Computed values

Compound & Space group & Method & Volume [Å³/atom] & observed \\
\hline
TlBa$_{5}$I$_{4}$ & I4/m & r2SCAN & 45 & - \\
Pt$_{7}$CdSb$_{2}$ & I4/mmm & r2SCAN & 18 & - \\
Ga$_{2}$GeO$_{5}$ & Pnnm & r2SCAN & 12 & - \\
DyMn$_{2}$O$_{6}$ & P$\bar{3}$1m & r2SCAN & 11 & - \\
Cu$_{2}$GeS$_{3}$ & Imm2 & r2SCAN & 18 & - \\
AgHg$_{2}$BSe$_{4}$ & Pmn2$_{1}$ & r²SCANh & 24 & - \\
Sr$_{2}$RhO$_{3}$ & Immm & r²SCAN+rVV10 & 15 & - \\
NdTbS3 & Pnma & r2SCAN & 23 & - \\
Cs$_{2}$GeTe$_{3}$O$_{12}$ & R$\bar{3}$m & r2SCAN & 14 & - \\
Ca$_{4}$Se$_{3}$S & R3m & r²SCAN+rVV10 & 34 & - \\
Nb$_{2}$Se$_{2}$S & P2$_{1}$/m & r2SCAN & 20 & - \\
LaSnO & P4/nmm & r²SCAN+rVV10 & 24 & - \\
M'-LuTaO$_{4}$ & - & r²SCAN+U & 12 & volume = 11.92 Å³/atom (diffraction) \\
InSbSe & C2/m & r2SCAN & 32 & - \\
NbSe$_{5}$ & Cmcm & rev-vdW-DF2 & 25 & - \\
Y$_{2}$Co$_{3}$ & Cmce & r²SCAN+rVV10 & 18 & - \\
dolomite CaMg(CO$_{3}$)$_{2}$ & R$\bar{3}$ & r²SCAN+rVV10 & 11 & volume = 10.67 Å³/atom (297 K, diffraction) \\
Sc3TeSe3 & I4132 & r2SCAN & 25 & - \\
Hg$_{3}$ZrTe$_{2}$Cl$_{6}$ & P2$_{1}$/c & r²SCAN+rVV10 & 29 & - \\
Li$_{3}$Hf$_{2}$V$_{3}$O$_{10}$ & P$\bar{1}$ & r²SCAN+U & 11 & - \\
kyawthuite (BiSbO4) & C2/c & r2SCAN & 13 & volume = 12.86 Å³/atom (293 K, diffraction) \\
CaIn2O4 & Fd-3m & r2SCAN & 14 & - \\
Li3GaSiO5 & Pna21 & HSE06 & 10 & - \\
ZrFeSi & Pnma & r2SCAN & 15 & - \\
Y$_{3}$Te$_{4}$ & R3m & vdW-DF-cx & 32 & - \\
HfZr$_{4}$O & Cc & r2SCAN & 20 & - \\
Bi$_{5}$S$_{7}$ & C2/m & r²SCAN+rVV10 & 26 & - \\
Cu$_{5}$O$_{2}$(AsO$_{4}$)$_{2}$ & P$\bar{1}$ & r²SCAN+U & 12 & - \\
Sc$_{3}$Co$_{2}$Ge$_{3}$ & Cmcm & PBEsol & 16 & volume = 16.76 Å³/atom (diffraction) \\
GdFeO3-type SrRuO$_{3}$ & - & r2SCAN & 12 & volume = 12.08 Å³/atom (diffraction) \\
YCo$_{6}$P$_{4}$ & P$\bar{6}$m2 & r2SCAN & 12 & - \\
HfSbTe & C2/m & r2SCAN & 25 & - \\